Computed values

Cd2HgZn2S5 [R3m], (11-20) surface, 4.0 Å film / HSE03 / calculated lowest direct bandgap: 2.872 eV
Si(001) slab, 4.1 Å film, hydrogen-capped / PBE / calculated lowest direct bandgap: 2.546 eV; vs experiment: bulk Si (diamond, Fd-3m): smallest direct gap = 3.4 eV (approximate)
AlN(10-10) slab, 5.4 Å film / GLLB-SC / calculated lowest direct bandgap: 5.430 eV; vs experiment: bulk AlN (wurtzite, P63mc): band gap = 5.9 eV (300 K)
GaAlN2 [P4/mmm], (110) surface, 8.3 Å film / HSE06@PBE / calculated lowest direct bandgap: 2.835 eV
tetradymite-type Sb2SeTe2, 2D sheet, 1 layer / HSE06 / calculated lowest direct bandgap: 1.257 eV; vs experiment: bulk Sb2SeTe2 (R-3m): band gap = 0.34 eV (296 K, optical transmission)
HfPtGe2(100) slab [Pmn2_1], 3.9 Å film / rev-vdW-DF2 (remark: doubtful: the gap is so narrow that the bands may be crossed or inverted) / calculated lowest direct bandgap: 0.089 eV
InGa3N4(010) slab [Cm], 4.9 Å film / HSE06@PBE / calculated lowest direct bandgap: 1.983 eV; vs experiment: In0.25Ga0.75N (alloy, wurtzite, P63mc): band gap = 2.71 eV (film, spectroscopic ellipsometry)
Ge2N2O(010) slab [Cmc2_1], 11.6 Å film / PBE0@PBE / calculated lowest direct bandgap: 3.800 eV
Al2SeS [R3m], 2D sheet, 1 layer / HSE03 / calculated lowest direct bandgap: 3.310 eV
Zn2AsBr [R3m], (11-20) surface, 8.1 Å film / LDA / calculated lowest direct bandgap: 1.144 eV
CsNC(010) slab [Amm2], 11.5 Å film / HSE06 / calculated lowest direct bandgap: 6.335 eV
zincblende CdSe(110) slab [F-43m], 13.1 Å film / HSE06 / calculated lowest direct bandgap: 1.997 eV; vs experiment: bulk CdSe (sphalerite, F-43m): band gap = 1.7 eV (300 K, direct)
anti-Ruddlesden–Popper Ca4Bi2O(100) slab, 4.7 Å film / PBEsol / calculated lowest direct bandgap: 0.661 eV
BN [Fmm2], 2D sheet, 1 layer / revPBE / calculated lowest direct bandgap: 4.727 eV; vs experiment: BN (hexagonal (layered), P63/mmc): smallest direct gap = 6.42 eV (film, 300 K, photocurrent excitation spectroscopy)
YSc4N5(010) slab [Immm], 9.2 Å film / revTPSS (remark: doubtful: the gap is so narrow that the bands may be crossed or inverted) / calculated lowest direct bandgap: 0.117 eV
SnSi3(11-20) slab [R3m], 4.1 Å film, hydrogen-capped / PBE / calculated lowest direct bandgap: 2.025 eV
GeSiO4 [Pmn21], (100) surface, 5.6 Å film / HSE06@PBE / calculated lowest direct bandgap: 4.801 eV
CsKBr2(11-20) slab [R-3m], 9.9 Å film / HSE06@PBE / calculated lowest direct bandgap: 4.880 eV
Sn2GeSe6 [R-3], 2D sheet, 1 layer / HSE06 / calculated lowest direct bandgap: 1.518 eV
rhombohedral InSe / HSE06@PBE / calculated lowest direct bandgap: 0.861 eV; vs experiment: smallest direct gap = 1.35 eV (rhombohedral)
cubic BAs [F-43m], (110) surface, 10.2 Å film / HSE06 / calculated lowest direct bandgap: 2.411 eV; vs experiment: bulk BAs (zinc blende, F-43m): smallest direct gap = 4.12 eV (300 K, spectroscopic ellipsometry)
3R-MoS2 [R3m], sheet, 4 layers / rev-vdW-DF2 / calculated lowest direct bandgap: 1.541 eV
stishovite (SiO2) [P4_2/mnm], (110)-oriented surface, 11.9 Å film / PBE / calculated lowest direct bandgap: 3.913 eV; vs experiment: bulk SiO2 (P42/mnm): optical gap = 8.75 eV (single crystal, 290 K, optical absorption threshold)
ZnO(100) slab [P4_2/mnm], 8.4 Å film / HSE06@PBE / calculated lowest direct bandgap: 2.795 eV; vs experiment: bulk ZnO (P63mc): band gap = 3.2 eV (bulk)
ilmenite-type LiTaO3 / HSE06@PBE / calculated lowest direct bandgap: 6.338 eV; vs experiment: LiTaO3 (R3c): smallest direct gap = 4.9 eV (298 K)
byströmite (MgSb2O6), (100)-oriented surface, 7.1 Å film / PBE0@PBE / calculated lowest direct bandgap: 4.270 eV; vs experiment: bulk MgSb2O6 (P42/mnm): optical gap = 4.3 eV (powder, optical)
SnGeBi4Te8 [C2/m] / LDA / calculated lowest direct bandgap: 0.379 eV
CdZnSSe [P3m1] / HSE06@PBE / calculated lowest direct bandgap: 1.427 eV; vs experiment: Cd0.5Zn0.5S0.5Se0.5 (wurtzite, P63mc): band gap = 2.43 eV (film, 300 K, optical transmission)
Sn2PtS4Se2 [C2/m] / r²SCAN+D3(BJ) / calculated lowest direct bandgap: 1.498 eV
Mo2SSe3 [C2/m] / PBE0@PBE / calculated lowest direct bandgap: 2.364 eV
2H-SnS2 [P-3m1], 2D sheet, 2 layers / LDA / calculated lowest direct bandgap: 1.493 eV; vs experiment: bulk SnS2 (CdI2 type, P-3m1): smallest direct gap = 2.88 eV (single crystal, forbidden direct transitions, optical absorption)
ZnHg2S2Se(11-20) slab [P3m1], 6.2 Å film / PBE / calculated lowest direct bandgap: 1.211 eV